Computed values

1. GaAlBP3 [P3m1], +0.75% biaxial strain in the (0001) plane: DFT-HSE06 calculated band gap 1.77 eV
2. Sn3S4Se2 [C2/m], -3% uniaxial strain along [010]: PET-MAD-S 1.6+D3(BJ) (machine-learned potential) volume 23.8 Å³ per atom
3. PtRuSc2 [P4/mmm], (100)-plane biaxial strain: +3%: SOGGA (remark: without LO-TO splitting) highest phonon wavenumber at q = 0 (without LO–TO splitting) 311 cm^-1
4. CuF3 [R-3c], +2.4% (10-10) biaxial strain, out-of-plane dimension fixed: DFT-PBEsol strain energy E_s 5.094 meV atom⁻¹, half-trace of the in-plane stress tensor (compression negative) 2.765 GPa
5. VFeSb [P63/mmc], +1.5% uniaxial strain along [1-100]: PBEsol+SOC density of states N(E) averaged over approximately E_F ± 0.2 eV 1.395 states/eV per atom, magnitude of the largest atomic orbital magnetic moment 0.011 μB
6. CsNaCdSnS4 [I-4]: SCAN volume 28.8 Å³ per atom
7. SnCu2Ca2 [Cmmm], keeping the Y2Cu2Sn lattice: HISS calculated band gap 0.00 eV
8. TiO2 [Pna2_1], ε_[010] = +2%, uniaxial: DFT-r2SCAN volume 24.3 Å³ per atom [experimental value: unstrained TiO2 (P42/mnm): volume = 10.40 Å³/atom (diffraction)]
9. Ba2Cu2HfSe3S2 [C2/m]: MACE-MPA-0 (machine-learned potential) volume 24.7 Å³ per atom
10. double perovskite WZnBa2O6: DFT-HSE06 calculated band gap 4.59 eV
11. FeCd2Ag [P4/mmm]: DFT-HSE06 (remark: doubtful) E_f 0.08 eV atom⁻¹
12. Ir2Ti2Ba [I4/mmm]: DFT-PBEsol lowest zone-centre optic mode frequency (negative when imaginary) 96.59 cm^-1